First-principles data

Task: estimate the HSE03 result for Ga$_{2}$InAlAs$_{4}$ (#115) (SL with (m, n) = (1, 1)).
Answer: calculated band gap 1.14 eV

Q: What does HSE06 give for Nb$_{2}$LiNaO$_{6}$ (#146) (SL with (m, n) = (1, 1))?
A: The calculated band gap is 4.68 eV.

Task: estimate the LDA result for WMoSe2Te2 (P3m1).
Answer: calculated band gap 0.69 eV

Task: estimate the HSE06@PBE result for PtK$_{2}$Se$_{2}$ (#71).
Answer: calculated band gap 2.00 eV

Q: What does PBE+D3(BJ) give for 3R-MoSSe (#160)?
A: The calculated band gap is 0.67 eV.
In the lab, MoSSe (P3m1) shows an optical gap of 1.78 eV (film, 1 layer, 0 K, photoluminescence of the neutral exciton).

Q: What does HSEsol give for an ultrathin sheet of platinum diselenide (bilayer, 0° twist, Se over deeper-lying Se)?
A: The calculated band gap is 0.63 eV.

Q: What does LDA give for α-beryllium chloride (#72)?
A: The calculated band gap is 5.89 eV.

Q: What does r2SCAN+D3(BJ) give for GaIn$_{3}$Te$_{2}$SeS (#156) (SL with (m, n) = (1, 1))?
A: The calculated band gap is 0.50 eV.

Q: What does GW (G0W0 from PBE) give for ordered Ga$_{0.5}$Al$_{0.5}$N (#156)?
A: The calculated band gap is 4.49 eV.

Task: estimate the PBE0@PBE result for an ultrathin sheet of ordered In$_{0.5}$Ga$_{0.5}$Se (two monolayers stacked with a 180° twist, selenium above selenium).
Answer: calculated band gap 2.55 eV

Task: estimate the HSE06 result for an ultrathin sheet of ordered In$_{0.5}$Ga$_{0.5}$S.
Answer: calculated band gap 2.99 eV

Task: estimate the optB88-vdW result for Ru4Zn2SnGe (P4/mmm) (3 + 3 superlattice).
Answer: calculated band gap 0.00 eV

Task: estimate the LDA result for an ultrathin sheet of GaScS$_{3}$ (2L, θ = 180°, S aligned over a deeper S atom).
Answer: calculated band gap 0.00 eV

Q: What does LAK give for Ti2SeS (P21/c) (2 + 2 superlattice)?
A: The calculated band gap is 0.00 eV.

Q: What does revTPSS give for a sheet of HfSe2 (two layers, parallel, Se over Hf)?
A: The calculated band gap is 0.39 eV.

Q: What does HSE06@PBE give for Zn$_{2}$Mg$_{2}$S$_{2}$SeTe (#6) (SL with (m, n) = (1, 1))?
A: The calculated band gap is 1.82 eV.